formula & symmetry & case & measured & theory & remark & atomic volume [Å3/atom] \\
\hline
tetragonal IrCo$_2$Al$_6$ & P4/mmm, No. 123 & at 4 GPa & - & PBE & - & 15.3 \\
trigonal ordered Hf$_{0.5}$Ti$_{0.5}$S$_2$ & P-3m1, No. 164 & - & - & PBE+D3(BJ) & - & 19.9 \\
cubic Ti$_4$Ir$_7$Ge$_6$ & Im-3m, No. 229 & - & - & PET-OMat-S (machine-learned potential) & - & 15.5 \\
trigonal W$_2$N & P-3m1, No. 164 & - & - & PET-MAD-S 1.6 (machine-learned potential) & - & 12.2 \\
hexagonal SrAuAs & P6$_3$/mmc, No. 194 & -3% biaxial strain in the (10-10) plane & - & vdW-DF-C09 & - & 23.4 \\
orthorhombic ZrNiSi$_2$ & Pmn2$_1$, No. 31 & - & - & MACE-MPA-0 (machine-learned potential) & - & 14.3 \\
trigonal K$_3$NaTe$_2$O$_6$ & P-3, No. 147 & -1.2% biaxial strain in the (0001) plane & - & MACE-MPA-0 (machine-learned potential) & - & 18.8 \\
HgS & P3121 & at 1 GPa & HgS (P3221) at ambient pressure: volume = 23.55 Å³/atom (diffraction) & optB88-vdW & - & 21.6 \\
tetragonal Sc$_2$S$_2$Se & I-4m2, No. 119 & - & - & LDA & - & 22.8 \\
Sn3Si5C4Ge4 & P3m1 & at 10 GPa & - & PET-OMAD-S (machine-learned potential) & - & 16.0 \\
trigonal InVNAs & P3m1, No. 156 & - & - & r²SCAN & - & 18.3 \\
tetragonal ordered Ga$_{0.25}$Al$_{0.75}$S & I-42m, No. 121 & at 5 GPa & - & rev-vdW-DF2 & - & 18.6 \\
hexagonal SbIn$_2$Bi$_3$ & P-6m2, No. 187 & -1.5% biaxial strain in the (10-10) plane & - & PBE & - & 32.3 \\
Fe4Ir2PtNi & C2/m & - & - & MACE-MPA-0 (machine-learned potential) & - & 13.1 \\
hexagonal Cs$_3$Bi & P6$_3$/mmc, No. 194 & - & - & r²SCAN & - & 55.0 \\
KI & Fm-3m & - & volume = 44.09 Å³/atom (diffraction) & PBE & - & 46.3 \\
AgInO2 & P4/mmm & - & AgInO2 (R-3m): volume = 14.63 Å³/atom (diffraction) & PBE & doubtful & 24.2 \\
hexagonal TaMo$_2$N$_3$ & P-6m2, No. 187 & +2% uniaxial strain along [0001] & - & PBEsol & - & 10.2 \\
tetragonal BaSrTi$_2$O$_6$ & P4/mmm, No. 123 & +3.6% biaxial strain in the (110) plane & - & PBEsol & - & 12.8 \\
orthorhombic RbPbI$_2$Br & Pmmm, No. 47 & at 2 GPa & - & PBE+D3(BJ) & - & 38.9 \\
trigonal B$_2$NSb & P3m1, No. 156 & - & - & rev-vdW-DF2 & - & 13.9 \\
hexagonal WN & P6$_3$mc, No. 186 & - & WN (P-6m2): volume = 10.23 Å³/atom (diffraction) & r²SCAN & - & 11.7 \\
BaCaMg4Bi4 & P2/m & - & - & PBE+D3 & - & 31.9 \\
orthorhombic Na$_2$TaNbO$_6$ & Pmm2, No. 25 & at 12 GPa & - & PET-OMat-S (machine-learned potential) & - & 12.0 \\